First-principles data

Within PBE+D3(BJ), ZrPt3Se8 (C2/m) (-3% uniaxial strain along [001]) is found to have a cell volume per atom of 21.2 Å³/atom.
CuCrO2 (copper chromium oxide) (C2/m) was studied in optB86b-vdW, where its max. atomic spin moment ms equals 2.760 μB. Measurements on CuCrO2 (R-3m) find an ordered moment of 2.8 μB (for Cr, give or take 0.2, the largest moment of an elliptical helix, at 5 K, by neutron diffraction, on a single crystal).
L10 AuPd (P4/mmm) was studied in WC, where its cell volume per atom equals 15.8 Å³/atom.
Y2ScGaO6 (yttrium scandium gallium oxide) (R3) was studied in MACE-MPA-0 (machine-learned potential), where its enthalpy of formation equals -3.18 eV per atom.
Within DFT-PBEsol, Pb2BiVO6 (P4/mmm) (at 2 GPa) (remark: not the ground state) is found to have a cell volume per atom of 13.8 Å³/atom. In the lab, Pb2BiVO6 (Pc) at ambient pressure shows a volume of 16.36 Å³/atom (diffraction).
Co2SiGe (P4/mmm) (-2% uniaxial strain parallel to [110]) was studied in DFT (LDA), where its magnetic moment per atom equals 0.20 μ_B/atom.
Within PET-MAD-S 1.6 (machine-learned potential), B8N7P (Cm) (uniaxial strain ∥ [100]: +1.6%, transverse dimensions constant) is found to have an E_strain of 4.060 meV per atom and a uniaxial tensile stress (negative in compression) of 12.20 GPa.
Within DFT-PBE, In3Bi intermetallic (Fm-3m) (lattice fixed to that of Li3Bi) (remark: doubtful) is found to have an average DOS within approximately ±0.2 eV of the Fermi level of 0.512 states/eV per atom and an average Fermi velocity of 11.24 10⁵ m/s.
TiMoSSe3 (P3m1) was studied in rev-vdW-DF2, where its cell volume per atom equals 20.4 Å³/atom.
Ba10InAl10Sn intermetallic (Pmm2) was studied in DFT-PBE, where its average DOS within approximately ±0.4 eV of the Fermi level equals 0.539 states/eV per atom.
In3GaP4 (indium gallium phosphide) (Cm) was studied in DFT-PBEsol, where its enthalpy of formation equals -0.24 eV per atom.
TaPtS2Se2 (P-3m1) ((0001) in-plane biaxial strain of +1%, no out-of-plane cell relaxation) was studied in MS2, where its average DOS within approximately ±0.2 eV of the Fermi level equals 0.326 states/eV per atom.
La2Fe15Co2 intermetallic (R-3m) was studied in DFT-PBE, where its cell volume per atom equals 14.1 Å³/atom.
CsScF4 (cesium scandium fluoride) (I-4m2) was studied in SevenNet-l3i5 (machine-learned potential), where its elastic modulus C44 equals 4.81 GPa, its Voigt-Reuss-Hill Poisson ratio ν_VRH equals 0.301, its aggregate compressional wave velocity VP equals 2.586 km/s, its polycrystalline transverse sound velocity equals 1.379 km/s and its Debye temperature from elastic constants equals 162.7 K.
Within PET-OMAD-S (machine-learned potential), Bi5Sb3 (bismuth antimonide) (R3m) (+1.6% uniaxial strain parallel to [11-20]) is found to have an E_strain of 1.194 meV per atom and a uniaxial tensile stress (negative in compression) of 0.752 GPa.
Within PBE+U, SrCuOTe (Cmcm) is found to have an average DOS within approximately ±0.2 eV of the Fermi level of 0.501 states/eV per atom.
Zn2LaTaN4 (zinc lanthanum tantalum nitride) (I-4m2) was studied in DFT-PBEsol, where its cell volume per atom equals 12.9 Å³/atom.
Within DFT-PBEsol, RhPt intermetallic (R-3m) (+1.6% (0001) biaxial strain) is found to have a cell volume per atom of 14.5 Å³/atom.
Within MACE-MPA-0 (machine-learned potential), kagome LuMn6Sn6 (P6/mmm) (+2% biaxial strain in the (0001) plane) is found to have a cell volume per atom of 18.8 Å³/atom.
Al2PAs (R-3m) (-1% (0001) biaxial strain) was studied in revPBE, where its cell volume per atom equals 17.5 Å³/atom.
Ba2ZrSnO6 (barium zirconium tin oxide) (P4/mmm) (-0.5% (001) biaxial strain) was studied in HSE06@PBE, where its theoretical bandgap equals 4.01 eV. Measurements on unstrained BaZr0.5Sn0.5O3 (alloy, Pm-3m) find a band gap of 4.2 eV (UV-vis diffuse reflectance at room temperature).
Within DFT (r2SCAN), Au is found to have a cell volume per atom of 17.6 Å³/atom. In the lab, Au (Fm-3m) shows a volume of 16.96 Å³/atom (diffraction).
Ge2BiGaTe5 (P3m1) (+3% uniaxial strain parallel to [1-100]) was studied in r2SCAN+rVV10, where its cell volume per atom equals 29.5 Å³/atom.
Within GFN1-xTB (tight binding), SnGeSi4N8 (Pm) (-0.5% biaxial strain in the (001) plane) is found to have a theoretical bandgap of 1.68 eV.
MoNiP2 (molybdenum nickel phosphide) (P-3m1) was studied in PET-OMat-S (machine-learned potential), where its minimum optical phonon frequency ω_min at the Γ point (imaginary modes negative) equals 153.1 1/cm.
Within DFT-PBE, a sheet of CdMnCl4 (-2% uniaxial strain in its plane, at right angles to a shortest lattice vector) (remark: doubtful) is found to have an orientationally averaged effective hole mass (harmonic average) of 1.731 m_e.
Within DFT-PBEsol, GeZrSi2O8 (I-4m2) is found to have a theoretical direct band gap of 1.555 eV.
Pt3Au intermetallic (Pm-3m) was studied in DFT-PBE (remark: doubtful), where its average Fermi velocity equals 3.482 10⁵ m/s.
Within HSE06@PBE, GaAlPAs (R3m) (+0.5% (11-20) biaxial strain) is found to have a theoretical direct band gap of 2.044 eV.
Within DFT (LDA), Sc2TaNbN4 (P3m1) is found to have an average DOS within approximately ±0.4 eV of the Fermi level of 0.125 states/eV per atom.
RuPt (P4/mmm) (-1.6% biaxial strain in the (001) plane) was studied in DFT (r2SCAN), where its minimum optical phonon frequency ω_min at the Γ point (imaginary modes negative) equals 155.6 1/cm.
HgZnS2 (mercury zinc sulfide) (Cm) was studied in SevenNet-l3i5 (machine-learned potential) (remark: without LO-TO splitting), where its ω_max(Γ) equals 291 1/cm.